Computed values

(0001) β-Si3N4 surface, thickness t = 4.4 Å by DFT-PBEsol → EA 4.53 eV; vs experiment: Si3N4 (amorphous): electron affinity = 2.1 eV
C, N substituting for C in a sheet, 12.5% N by SCC-DFTB+LJ (tight binding) (remark: doubtful) → total magnetic moment per cell 0.000 μ_B, largest atomic spin magnetic moment 0.000 μ_B
Ge5Si7 (Cm) by DFT-PBEsol → Hill-averaged shear modulus GH 56.76 GPa, Young's modulus (Voigt–Reuss–Hill average) 138.9 GPa, Poisson's ratio (Voigt–Reuss–Hill average) 0.223, Vickers hardness predicted by an empirical model 8.571 GPa
SnPb3Te4 (Pm-3m) by DFT-PBE → formation energy per atom -0.38 eV/atom
ordered Sc0.75In0.25N (I4/mmm), neutral Sc-on-In antisite (ScIn), 32-atom supercell by DFT-PBEsol → calculated maximum bandgap in the neighbourhood of the Fermi energy 0.436 eV, calculated energy separation between the highest filled and lowest empty states 0.436 eV
Cs6Y2ScAs3Se3 (P-62m) by DFT-PBEsol → volumetric mass density 3.973 g/cm3, nearest-neighbor distance averaged over all atoms 3.062 Å, lattice parameter along the a axis 8.066 Å, unit-cell parameter c 10.99 Å, mean separation ⟨d⟩ between yttrium and its 3 closest neighbors 2.743 Å, mean separation ⟨d⟩ between scandium and its 3 closest neighbors 2.584 Å
Ta3SbO10 (Pm), neutral O vacancy (site 8 of 10), 28-atom cell by DFT-HSE06 → calculated maximum bandgap in the neighbourhood of the Fermi energy 3.583 eV, calculated energy separation between the highest filled and lowest empty states 3.583 eV
SnPtS4 (C2/m), 2D sheet, 1-layer by MACE-MPA-0 (machine-learned potential) (remark: doubtful: it includes the strain energy of another functional's geometry) → formation energy per atom -0.36 eV/atom
Ga3AsSb2 (P3m1), Se substituting for As (SeAs), 1 of 4 replaced by PBE+D3(BJ) (remark: doubtful: it includes the strain energy of another functional's geometry) → ΔE_sub 0.04 eV
(10-10) ZnO surface, thickness t = 11.4 Å by PET-MAD-S 1.6 (machine-learned potential) → surface formation energy 1.10 J m⁻²
cubic NbC, Hf substituting for Nb (HfNb), 1 of 16 replaced by DFT-r2SCAN → lattice parameter along the a axis 4.490 Å, mean distance between the dopant and its 6 nearest neighbours 2.258 Å, relative change in volume per atom 0.605 %
PdNiGeSi (Pmm2), (110) surface, 7.0 Å film by DFT-PBEsol → nearest-neighbor distance averaged over all atoms 2.412 Å, height difference between the highest and lowest nuclei in the film 4.754 Å, shortest interatomic distance 2.352 Å
InGaAl2O6 (R3) by PBEsol+D3(BJ) → calculated maximum bandgap in the neighbourhood of the Fermi energy 2.866 eV, calculated energy separation between the highest filled and lowest empty states 2.866 eV
rhombohedral WS2, 2D sheet, 3-layer stack by PBE+rVV10L (remark: doubtful) → valence band maximum below the vacuum level 5.24 eV; vs experiment: WS2 (R3m): ionisation energy = 5.74 eV (film, 1 layer)
BiSb3S3Te3, 2D sheet by DFT-PBEsol (remark: doubtful) → valence band maximum below the vacuum level 5.30 eV
(110) B2 LaHg surface, thickness t = 5.5 Å by DFT-PBE → near-Fermi-level density of states (DOS, window half-width ≈ 0.2 eV) 1.581 states/eV per atom